First-principles data

DFT (LDA) gives a neutral S vacancy (site 1 of 3) in W4Se5S3 in Cm (24-atom cell, from the pure elements) (remark: doubtful: it includes the strain energy of another functional's geometry) an E$_{f}$ of 4.0 eV.
DFT (r2SCAN) predicts that the ordered Si$_{0.5}$Sn$_{0.5}$(100) surface in Pmm2, #25 (hydrogen-terminated film, 6.4 Å thick) has an ionization potential of 4.9 eV.
MACE-MPA-0 (machine-learned potential) gives NbAs$_{2}$ in C2/m, #12 an atomic volume of 18 Å^3/atom. Experimentally, NbAs2 (C2/m) has a volume of 18.01 Å³/atom (295 K, diffraction).
PW91 predicts that Ag3Zn3Ga2 in Amm2 has a mean density of states in a window of roughly ±0.4 eV centred on E$_{F}$ of 0.267 states/eV per atom.
DFT-PBE predicts that ZrCuSi$_{2}$ in P4/nmm, #129 has a mean density of states in a window of roughly ±0.4 eV centred on E$_{F}$ of 0.347 states/eV per atom.
DFT (LDA) predicts that neutral V$_{\mathrm{Y}}$ (site 2 of 2) in ordered YSc$_{1.5}$Al$_{0.5}$N$_{3}$ in P3m1, #156 (36-atom supercell) (remark: doubtful: the moment doesn't fit the electron count, so bands are partly filled on this k-mesh) has a total magnetic moment per cell of 1.721 Bohr magnetons and a max. atomic spin moment m$_{s}$ of 0.188 Bohr magnetons.
HSE06@PBE gives the wurtzite AlP(11-20) surface (thickness t = 9.6 Å) an ionization potential of 6.3 eV.
HSE06@PBE predicts that the w-BN(11-20) surface (thickness t = 7.7 Å) has an ionization potential of 7.5 eV.